First-principles data

Cu2InGaTe2Se2 (space group P1)
functional: HSE06
formation energy per atom: -0.51 eV per atom

Zr2NbMoN4 (space group Pmm2)
functional: GGA-PBEsol
formation energy per atom: -1.34 eV per atom

RbPbBr3 (space group Pnma)
functional: GGA-PBEsol
formation energy per atom: -1.40 eV per atom

LaAl3 (space group Pmmn)
functional: PET-OMat-S (machine-learned potential)
formation energy per atom: -0.41 eV per atom
experimental value: LaAl3 (P63/mmc): formation enthalpy -0.456 eV/atom (powder, direct calorimetry)

SrAgSn3 (space group I4mm)
functional: GGA-PBEsol
formation energy per atom: -0.38 eV per atom

V5RhGa2 (space group P-4m2)
functional: HSE06
remark: doubtful: it includes the strain energy of another functional's geometry
formation energy per atom: -0.45 eV per atom

Cs2AgRhH6 (space group P-3m1)
functional: HSE06
formation energy per atom: -0.32 eV per atom

LaCo2Si (space group R-3m)
functional: GGA-PBEsol
formation energy per atom: -0.50 eV per atom

Ca4AsSe2Cl (space group I4/mmm)
functional: r²SCAN+rVV10
formation energy per atom: -2.16 eV per atom

SrRhZnAl2 (space group I4mm)
functional: PET-OMat-S (machine-learned potential)
formation energy per atom: -0.48 eV per atom

TaMoAs2 (space group Imm2)
functional: PET-OMAD-S (machine-learned potential)
formation energy per atom: -0.43 eV per atom

Ti4RhCu3 (space group P4mm)
functional: r²SCAN-L
formation energy per atom: -0.25 eV per atom